Simulation summary

* InGaO$_3$ (space group R3c, no. 161), +1.6% uniaxial strain along [11-20]: SevenNet-l3i5 (machine-learned potential) average volume per atom 11.6 Å³/atom [measured: unstrained InGaO3 (P63/mmc): volume 11.42 Å³/atom (diffraction)]
* NbHfGa$_6$ (space group C2/m, no. 12): PET-MAD-S 1.6 (machine-learned potential) average volume per atom 16.2 Å³/atom
* PbSn4Se5 (space group I4/mmm), +2.25% uniaxial strain along [100]: vdW-DF-C09 average volume per atom 27.8 Å³/atom
* hexagonal LaBr$_3$ (space group P6$_3$/m, no. 176), -2.4% biaxial strain in the (0001) plane: CHGNet 0.3.0 (machine-learned potential) average volume per atom 31.6 Å³/atom [measured: unstrained LaBr3 (P63/m): volume 30.98 Å³/atom (diffraction)]
* Mg5Se2Te3 (space group I-4m2): PET-OMAD-S+D3(BJ) (machine-learned potential) average volume per atom 29.2 Å³/atom
* MnTe (space group Cmc21), +0.75% uniaxial strain along [010]: DFT (PBEsol) average volume per atom 29.1 Å³/atom [measured: unstrained MnTe (P63/mmc): volume 25.08 Å³/atom (diffraction)]
* Ga-II (space group I$\bar{4}$3d, no. 220), -0.8% uniaxial strain along [111]: DFT (PBEsol) average volume per atom 17.8 Å³/atom [measured: unstrained Ga (Cmcm): volume 18.68 Å³/atom (257 K, diffraction)]
* MoCrC$_2$ (space group P$\bar{3}$m1, no. 164): r2SCAN meta-GGA average volume per atom 9.5 Å³/atom
* Mg$_2$TiGeO$_6$ (space group R3, no. 146), +2.4% biaxial strain in the (0001) plane: RPBE average volume per atom 11.1 Å³/atom
* ZrNiSi$_2$ (space group P4/mmm, no. 123): LAK average volume per atom 14.7 Å³/atom
* Ba$_2$CdGeO$_5$ (space group Pmm2, no. 25): MACE-MPA-0 (machine-learned potential) average volume per atom 17.6 Å³/atom
* ordered In$_{0.75}$Ga$_{0.25}$Te (space group P3m1, no. 156), -1% biaxial strain in the (0001) plane: DFT-LDA average volume per atom 32.7 Å³/atom
* Y$_3$In$_3$AlGaN$_8$ (space group Cm, no. 8), -1.2% uniaxial strain along [001]: PET-OMAD-S (machine-learned potential) average volume per atom 12.2 Å³/atom
* ZrTiSi4 (space group Amm2), +3% biaxial strain in the (001) plane: PET-MAD-S 1.6 (machine-learned potential) average volume per atom 16.1 Å³/atom
* half-Heusler MgAuSn (space group F$\bar{4}$3m, no. 216), +2.4% uniaxial strain along [110]: DFT (PBEsol) average volume per atom 22.2 Å³/atom [measured: unstrained MgAuSn (F-43m): volume 21.95 Å³/atom (diffraction)]
* alpha-Cr, at 9 GPa: ADP (force field) average volume per atom 11.5 Å³/atom [measured: Cr (Im-3m) at ambient pressure: volume 11.99 Å³/atom (diffraction)]
* Ga2BAs3 (space group P3m1): PBE+D3 average volume per atom 20.2 Å³/atom
* Ga2InAlP3As (space group #44): DFT (PBEsol) average volume per atom 22.1 Å³/atom
* cubic perovskite SrNbO$_3$, at 5 GPa: r2SCAN meta-GGA average volume per atom 12.8 Å³/atom [measured: SrNbO3 (Pnma) at ambient pressure: volume 13.07 Å³/atom (diffraction)]
* PbSrTi$_2$O$_6$ (space group Fm$\bar{3}$m, no. 225): PET-MAD-S 1.6+D3(BJ) (machine-learned potential) average volume per atom 11.9 Å³/atom
* La$_3$Mg (space group Pm$\bar{3}$m, no. 221): PET-MAD-S 1.6 (machine-learned potential) average volume per atom 33.0 Å³/atom
* NaBiO$_2$ (space group P6$_3$/mmc, no. 194): MACE-MPA-0 (machine-learned potential) average volume per atom 19.4 Å³/atom [measured: NaBiO2 (C2/c): volume 15.60 Å³/atom (diffraction)]
* cubic BaTiO$_3$, -1.5% biaxial strain in the (001) plane: DFT (PBE) average volume per atom 12.9 Å³/atom [measured: unstrained BaTiO3 (Pm-3m): volume 12.89 Å³/atom (diffraction)]
* Mn$_2$NbMoO$_8$ (space group Pm, no. 6): PET-OMat-S (machine-learned potential) average volume per atom 11.6 Å³/atom